Computed values

When Bi₄Se₃Te₃ in #6 is calculated with PBE+D3(BJ) (remark: doubtful), the hole effective mass (harmonic mean over directions) is 0.365 m0. We ran DFT-PBEsol on Li₂Cu₂NCl in #71 (+1.5% biaxial strain in the (010) plane) and found that its volume is 16.2 Å³ per atom. When Pb₂ZrTiO₆ in #25 is calculated with DFT (LDA), the volume is 13.2 Å³ per atom. When 2H-WSe₂ (-1.5% biaxial strain in the (0001) plane) is calculated with DFT-r2SCAN, the theoretical direct band gap is 1.898 eV. When unstrained WSe2 (P63/mmc) is measured, the smallest direct gap is 1.69 eV (0 K, reflectance of the A exciton). We ran rev-vdW-DF2 on PbCr2SiO6 in P4mm and found that its volume is 12.4 Å³ per atom. When CuBiOCl₂ in #63 is calculated with MACE-MPA-0+D3(BJ) (machine-learned potential) (remark: without LO-TO splitting), the highest-frequency Γ mode without LO–TO splitting is 388 cm^-1. When In₃GaTeSe₃ in #156 (at 1 GPa) is calculated with PBE+D3(BJ) (remark: doubtful: the gap is so narrow that the bands may be crossed or inverted), the theoretical band gap Eg is 0.10 eV. When Ni3Pb2S2 in R-3m (-1.5% biaxial strain in the (0001) plane) is calculated with DFT-PBEsol, the volume is 16.9 Å³ per atom. In experiments on unstrained Ni3Pb2S2 (R-3m), the volume is 17.51 Å³/atom (diffraction). When Sc₃Y₂AlN₆ in #12 is calculated with PET-MAD-S 1.6 (machine-learned potential), the E_form is -1.90 eV/atom. We ran DFT-r2SCAN on a sheet of FeOCl and found that its ionization potential is 6.85 eV. We ran DFT-PBEsol on Sn₂GeSeTe₂ in #164 (-0.8% biaxial strain in the (0001) plane) and found that its ⟨σ∥⟩ (tension positive) is -0.567 GPa. We ran MACE-MPA-0 (machine-learned potential) on FePt in #221 (remark: not the ground state) and found that its E_form is -0.07 eV/atom. Experimentally, FePt (P4/mmm) has a formation enthalpy of -46 kJ/mol (high-temperature direct synthesis calorimetry). When Zn2GaAl3O8 in Cm (-3% uniaxial strain along [001]) is calculated with SevenNet-l3i5 (machine-learned potential), the volume is 10.3 Å³ per atom. When Ga4TeSeS2 in P3m1 (+1.6% biaxial strain in the (0001) plane) is calculated with PBE+D3(BJ), the perpendicular strain ε⊥ along the (0001) normal is -1.096 %. We ran DFT-PBE on Pb₂TeS in #166 and found that its theoretical direct band gap is 0.523 eV. When Zn₂SeTe in #3 (+2.4% biaxial strain in the (100) plane) is calculated with DFT-PBEsol, the volume is 23.2 Å³ per atom.